Computed values

CuSr2O2F2 (No. 139) by GGA-PBEsol -> V/N 13.9 Å³ per atom
Mg2BiSbO6 (R-3) by r²SCAN (remark: doubtful) -> hole eff. mass (directional harmonic avg.) 1.189 m_0
Mo2RuNb (No. 123) by PET-OMAD-S (machine-learned potential) (remark: without LO-TO splitting) -> ω_max(Γ) 251 cm^-1
AlCdAsSe (No. 160) by GW (G₀W₀@HSE06) -> calculated minimum direct band gap 2.354 eV
Ge2N2O (No. 36), [010] axis strained uniaxially by +2% by LDA -> calculated minimum direct band gap 3.005 eV
GaAs (P63/mmc) by r²SCAN -> V/N 19.1 Å³ per atom [lab value: GaAs (F-43m): volume 22.59 Å³/atom (diffraction)]
ScNi2Ge2 (No. 139) by MACE-MPA-0 (machine-learned potential) -> elastic tensor component C44 44.08 GPa, VRH Poisson's ratio 0.347, longitudinal wave velocity of the polycrystalline aggregate 5.010 km/s, polycrystalline shear wave velocity 2.422 km/s, Θ_D (elastic) 328.1 K
ScTlF6 (No. 148), [0001] axis strained uniaxially by +3.6% by M06-SX -> calculated minimum direct band gap 6.946 eV
Zn2ZrSi (No. 123) by GGA-PBEsol -> formation enthalpy -0.45 eV atom⁻¹
Sn2Cu2Ni (No. 187) by r²SCAN (remark: without LO-TO splitting) -> ω_max(Γ) 244 cm^-1
γ-GaSe (R3m), +1.5% shear strain between [11-20] and [1-100] by rVV10 -> lowest Γ-point phonon frequency excluding acoustic modes (imaginary reported as negative) 54.52 cm^-1
TiMoS2Te2 (P3m1) by HSE06+D3(BJ) -> calculated E_gap 0.18 eV
MgPb4S5 (R3m) by mBEEF -> calculated E_gap 1.24 eV
Ga3AlBP5 (R3m), -2.25% uniaxial strain along [11-20], other dimensions held by GGA-PBEsol -> E_strain 5.037 meV/atom, stress along the uniaxial loading direction (positive for tension) -3.965 GPa
Al6P2AsSb3 (No. 156), -1.5% equibiaxial strain in (11-20) by optB88-vdW -> E_strain 4.742 meV/atom, average in-plane stress (σ_xx + σ_yy)/2 (tensile > 0) -1.943 GPa
Ba5Sr3Au4 (Cm) by SevenNet-l3i5 (machine-learned potential) -> isotropic shear modulus μ (Hill approximation) 4.16 GPa, VRH-averaged elastic modulus E 10.92 GPa, frequency of the highest optical mode at Γ in the computed cell 113.1 cm^-1, ΔE_mix vs. P-3m1 Ba2Au and P-3m1 Sr2Au 4.828 meV/atom, VRH Poisson's ratio 0.312, longitudinal wave velocity of the polycrystalline aggregate 1.798 km/s
W3Ti (No. 10) by rMS-RPBEl -> DOS within ~0.2 eV of E_F 0.875 states/eV per atom, mean carrier speed at the Fermi energy 4.143 10⁵ m/s
YSrSi (No. 139) by GGA-PBEsol -> DOS within ~0.2 eV of E_F 0.373 states/eV per atom, isotropic shear modulus μ (Hill approximation) 32.02 GPa, VRH-averaged elastic modulus E 77.44 GPa, elastic tensor component C11 83.65 GPa, elastic tensor component C12 25.10 GPa, elastic tensor component C13 21.83 GPa
Ca2CuNiGe2 (P-4m2) by HISS -> V/N 19.7 Å³ per atom
Mg2CdZnSe4 (P-4m2), +1% biaxial strain in the (110) plane by r²SCAN (remark: without LO-TO splitting) -> ω_max(Γ) 333 cm^-1
Ir7NiTa4 (No. 12), -2% equibiaxial strain in (001) by r²SCAN (remark: without LO-TO splitting) -> ω_max(Γ) 223 cm^-1
MoTa4VC6 (No. 164) by MS-PBEl -> DOS within ~0.4 eV of E_F 0.416 states/eV per atom
AuCs2Cl (No. 160) by GGA-PBEsol -> formation enthalpy -1.05 eV atom⁻¹
TiNBr (No. 166) by HSE06+D3(BJ) -> V/N 15.4 Å³ per atom [lab value: TiNBr (Pmmn): volume 18.26 Å³/atom (diffraction)]
VMnInBr6 (No. 149) by optB86b-vdW -> total magnetic moment per atom 0.78 μ_B/atom
NaLi2Ac3Sb3H3 (R3) by GGA-PBEsol -> B_0 56 GPa
AlSi2HS (P3m1) by PBEsol on HSE06 bands + SOC -> mobility of electrons parallel to the c axis at T = 300 K 15.38 cm²/(V s), directionally averaged hole mobility at 300 K 94.22 cm²/(V s), basal-plane hole mobility at 300 K 141.3 cm²/(V s), hole mobility μ_h along [001] at 300 K 0.043 cm²/(V s)
Sr3OS2 (No. 164) by GGA-PBEsol -> hole eff. mass (directional harmonic avg.) 0.566 m_0, isotropic shear modulus μ (Hill approximation) 34.63 GPa, VRH-averaged elastic modulus E 87.42 GPa, elastic tensor component C11 97.91 GPa, elastic tensor component C12 44.97 GPa
SnSi5 (P3m1), +1.5% biaxial strain in the (0001) plane by mBEEF -> calculated E_gap 0.59 eV
TaLuO4 (No. 13) by GGA-PBEsol -> V/N 11.7 Å³ per atom [lab value: volume 11.92 Å³/atom (diffraction)]
GaAlSrS4 (No. 23) by LMBJ -> calculated E_gap 4.41 eV
Au2BaP4 (No. 70) by HSEsol -> calculated minimum direct band gap 1.086 eV